Calculated properties

ZrNbN2 (P-6m2), -3% biaxial strain in the (0001) plane by SevenNet-l3i5 (machine-learned potential) → atomic volume 11.0 Å^3/atom
WMoS2Te2 (P-6m2), +3% biaxial strain in the (0001) plane by PBE+D3(BJ) → atomic volume 21.4 Å^3/atom
HfTi2ZrN4 (P3m1), at 4.5 GPa by MACE-MPA-0 (machine-learned potential) → atomic volume 10.5 Å^3/atom
HfTi2SiO8 (C2/m) by MACE-MPA-0 (machine-learned potential) → atomic volume 10.4 Å^3/atom
CuInSnO4 (Pmc21), at 2.5 GPa by DFT (PBEsol) → atomic volume 11.7 Å^3/atom
Si3Ge2Sn (Imm2), -2.4% biaxial strain in the (001) plane by r2SCAN meta-GGA → atomic volume 22.4 Å^3/atom
monoclinic CoGe (C2/m) by DFT (PBE) → atomic volume 13.4 Å^3/atom
wurtzite SiGe (P63mc) by Tersoff (force field) → atomic volume 21.3 Å^3/atom
ZrTi4N5 (I4/m), +2% biaxial strain in the (001) plane by DFT (PBEsol) → atomic volume 10.2 Å^3/atom
high quartz (SiO2), +2% uniaxial strain along [0001] by rigid-ion Morse (force field) → atomic volume 13.9 Å^3/atom; vs observed: unstrained SiO2 (P6222): volume 13.23 Å³/atom (diffraction)
A15 Mo3Si (Pm-3n) by PW91 → atomic volume 14.9 Å^3/atom; vs observed: volume 14.64 Å³/atom (diffraction)
HfZrO4 (R-3m) by DFT (PBE) → atomic volume 11.0 Å^3/atom